{"formula": "Ge2S3H2", "sg": "R-3", "case": "at 6 GPa", "xc": "rev-vdW-DF2", "computed smallest direct gap [eV]": 1.666}
{"formula": "La2Ni4AuSi3", "sg": "P-4m2", "xc": "SevenNet-l3i5 (machine-learned potential)", "volume [Å³ per atom]": 16.6}
{"formula": "NbIr", "sg": "Pnma", "experimental value": "NbIr (P4/mmm): volume = 15.67 Å³/atom (diffraction)", "xc": "r2SCAN", "volume [Å³ per atom]": 16.1}
{"formula": "BaO₃Zr", "sg": "I4/mcm", "case": "[100], [001] shear strain component = +4.5%", "xc": "rigid-ion Morse (force field)", "remark": "doubtful", "energy relative to the unstrained cell [meV/atom]": 7.744, "shear stress [GPa]": 3.734}
{"formula": "Al₃BN₅Sc", "sg": "Cm", "xc": "v2-sregTM", "hole mass (harmonic mean over directions) [m_e]": 1.657}
{"formula": "SrAuO2", "sg": "C2/m", "case": "-0.5% uniaxial strain along [010]", "xc": "HSE06", "computed smallest direct gap [eV]": 3.071, "energy relative to the unstrained cell [meV/atom]": 0.227, "uniaxial stress, positive in tension [GPa]": -0.752}
{"formula": "Cd4S2SeTe", "sg": "P3m1", "case": "-1% uniaxial strain along [0001]", "xc": "r2SCAN", "volume [Å³ per atom]": 28.5}
{"formula": "NV₂", "sg": "I4₁/amd", "experimental value": "NV2 (P-31m): formation enthalpy = -264.5 kJ/mol (298 K)", "xc": "PBEsol", "formation energy [eV per atom]": -0.96}
{"formula": "AlCu₅Ru", "sg": "R3m", "xc": "PBEsol", "density of states within about 0.2 eV of the Fermi level [states/eV per atom]": 0.603}
{"formula": "Cd₅OTe₄", "sg": "I4̄m2", "case": "under 0.5 GPa", "xc": "PBEsol", "volume [Å³ per atom]": 29.1}
{"formula": "AlIn₂PdRh₂Zr₃", "sg": "Amm2", "case": "ε_biax = -1% in the (001) plane", "xc": "HSE06", "density of states within about 0.2 eV of the Fermi level [states/eV per atom]": 0.348, "energy relative to the unstrained cell [meV/atom]": 2.382, "mean in-plane stress, positive in tension [GPa]": -2.052}
{"formula": "C₁₀H₂CuF₁₂O₄", "sg": "P1̄", "case": "under 4 GPa", "experimental value": "C10H2CuF12O4 (P-1) at ambient pressure: volume = 12.02 Å³/atom (100 K, diffraction)", "xc": "MACE-MPA-0+D3(BJ) (machine-learned potential)", "volume [Å³ per atom]": 10.1}